{"compound": "orthorhombic Zr2HfO6", "space_group": "Immm", "system": "at 16 GPa", "method": "DFT (PBEsol)", "volume [Å^3/atom]": 10.2}
{"compound": "rhombohedral Cd2PI", "space_group": "R3m", "system": "+1% uniaxial strain along [1-100]", "method": "DFT (PBEsol)", "volume [Å^3/atom]": 30.8}
{"compound": "tetragonal AlIrRuTi", "space_group": "P4mm", "system": "+2.4% biaxial strain in the (110) plane", "method": "MACE-MPA-0 (machine-learned potential)", "volume [Å^3/atom]": 14.6}
{"compound": "rhombohedral Al3AuHf2", "space_group": "R-3m", "system": "+1.2% biaxial strain in the (11-20) plane", "method": "MACE-MPA-0 (machine-learned potential)", "volume [Å^3/atom]": 17.8}
{"compound": "ScAlO3", "space_group": "R32", "system": "-1.5% biaxial strain in the (11-20) plane", "method": "rigid-ion Morse (force field)", "volume [Å^3/atom]": 9.9, "measured": "unstrained ScAlO3 (Pnma): volume = 9.30 Å³/atom (293 K, diffraction)"}
{"compound": "orthorhombic HgCuAgI4", "space_group": "P222", "system": "-2% biaxial strain in the (001) plane", "method": "DFT (PBE)", "volume [Å^3/atom]": 37.0}
{"compound": "monoclinic AlGa3N4", "space_group": "Pm", "system": "-0.75% biaxial strain in the (001) plane", "method": "DFT (PBE)", "volume [Å^3/atom]": 11.4}
{"compound": "orthorhombic AlGa2N3", "space_group": "Imm2", "method": "DFT (PBEsol)", "volume [Å^3/atom]": 11.1}
{"compound": "rhombohedral GeGa2S4", "space_group": "R-3m", "system": "at 4 GPa", "method": "DFT-LDA", "volume [Å^3/atom]": 17.1}
{"compound": "alpha-AlH3", "system": "-2% uniaxial strain along [0001]", "method": "DFT-LDA", "volume [Å^3/atom]": 7.7, "measured": "unstrained AlH3 (Pnnm): volume = 9.52 Å³/atom (293 K, diffraction)"}
{"compound": "trigonal Zr2NbN3", "space_group": "P-3m1", "method": "TPSS", "volume [Å^3/atom]": 11.7}
{"compound": "cubic Ti4Co3MgO12", "space_group": "Im-3", "method": "PBE+U", "volume [Å^3/atom]": 10.4}
{"compound": "Si3C2Ge", "space_group": "Cmc21", "system": "at 8 GPa", "method": "DFT (PBEsol)", "volume [Å^3/atom]": 12.4}
{"compound": "TaN", "space_group": "P-62m", "system": "+3% biaxial strain in the (0001) plane", "method": "PET-OMAD-S (machine-learned potential)", "volume [Å^3/atom]": 11.8, "measured": "unstrained TaN (P-62m): volume = 11.34 Å³/atom (diffraction)"}
{"compound": "monoclinic NiPtTi2Si4", "space_group": "Pm", "system": "+0.5% biaxial strain in the (001) plane", "method": "PET-OMat-S (machine-learned potential)", "volume [Å^3/atom]": 15.0}
{"compound": "trigonal In4Se3S", "space_group": "P3m1", "method": "PBE+D3", "volume [Å^3/atom]": 29.0}